Computed values

At the rev-vdW-DF2 level, trigonal Ru-Co compound RuCo in P3m1 shows an average DOS within approximately ±0.4 eV of the Fermi level of 1.151 states/eV per atom, a spin polarisation of the electronic states near the Fermi level of -6.64 % and a highest spin moment of any atom of 1.354 μB.
At the MS1 level, tetragonal yttrium copper silicide YCuSi in P4/nmm shows an average DOS within approximately ±0.4 eV of the Fermi level of 0.347 states/eV per atom.
According to hybrid DFT (HSE06), a substitutional W impurity at the Li site (W_Li) in tetragonal Li-Zr compound LiZr3 in I4/mmm (on 1 of 8 sublattice sites) has an average DOS within approximately ±0.4 eV of the Fermi level of 0.856 states/eV per atom.
At the DFT-PBEsol level, hexagonal Hf3C2Si in P63/mmc shows an average DOS within approximately ±0.4 eV of the Fermi level of 0.258 states/eV per atom.
According to BEEF-vdW, a substitutional S impurity at the Se site (S_Se) in cubic molybdenum copper selenide MoCu3Se4 in P-43m (on 1 of 16 sublattice sites) has an average DOS within approximately ±0.4 eV of the Fermi level of 0.758 states/eV per atom.
According to TPSS, Mg4IrCu3 in P4/mmm has an average DOS within approximately ±0.4 eV of the Fermi level of 0.377 states/eV per atom.
At the MS1 level, tetragonal Th2CuAgAs2O2 in P-4m2 shows an average DOS within approximately ±0.4 eV of the Fermi level of 0.038 states/eV per atom.
At the r2SCAN+rVV10 level, a substitutional Zn impurity at the Ge site (Zn_Ge) (7-fold site) in rhombohedral yttrium platinum aluminum germanide Y2PtAl6Ge4 in R-3m (on 1 of 16 sublattice sites) (remark: doubtful) shows an average DOS within approximately ±0.4 eV of the Fermi level of 0.208 states/eV per atom.
At the DFT-PBEsol level, a substitutional Br impurity at the O site (Br_O) (site 2 of 4) in α-Cu3V2O8 in P-1 (on 1 of 16 sublattice sites) (remark: doubtful: the moment doesn't fit the electron count, so bands are partly filled on this k-mesh) shows an average DOS within approximately ±0.4 eV of the Fermi level of 0.293 states/eV per atom, a spin polarisation of the electronic states near the Fermi level of 4.14 %, a net spin magnetisation per cell of 1.206 μB and a highest spin moment of any atom of 0.461 μB.
At the MS1 level, a substitutional W impurity at the Cr site (W_Cr) in tetragonal V-Cr compound V3Cr2 in I4/mmm (on 1 of 10 sublattice sites) shows an average DOS within approximately ±0.4 eV of the Fermi level of 1.184 states/eV per atom.
According to DFT (LDA), monoclinic ordered Sc3Sn0.5Ge0.5S2 in C2/m has an average DOS within approximately ±0.4 eV of the Fermi level of 0.559 states/eV per atom.
At the DFT (LDA) level, a neutral Zr-on-Ti antisite (Zr_Ti) (site 5 of 5) in monoclinic ordered Zr0.25Ti0.75Si0.875Ge0.125 in Cm (32-atom simulation cell) shows an average DOS within approximately ±0.4 eV of the Fermi level of 0.396 states/eV per atom.
At the AM05 level, orthorhombic ordered RhMo0.5W0.5O5 in Pmm2 shows an average DOS within approximately ±0.4 eV of the Fermi level of 0.361 states/eV per atom, a spin polarisation of the electronic states near the Fermi level of 8.01 % and a highest spin moment of any atom of 0.169 μB.
According to optPBE-vdW, cubic Ta-Co-Al compound TaCo2Al in Fm-3m has an average DOS within approximately ±0.4 eV of the Fermi level of 0.520 states/eV per atom, a spin polarisation of the electronic states near the Fermi level of 2.70 % and a highest spin moment of any atom of 0.984 μB. In the lab, it shows an ordered moment of 0.75 μB (for Co).
According to LAK, Zr6MnSn2 in P-62m has an average DOS within approximately ±0.4 eV of the Fermi level of 0.926 states/eV per atom.
According to DFT-PBEsol, a substitutional F impurity at the N site (F_N) (next to 6 Hf) in trigonal ordered Hf1.5Zr0.5N in P-3m1 (on 1 of 12 sublattice sites) has an average DOS within approximately ±0.4 eV of the Fermi level of 0.639 states/eV per atom.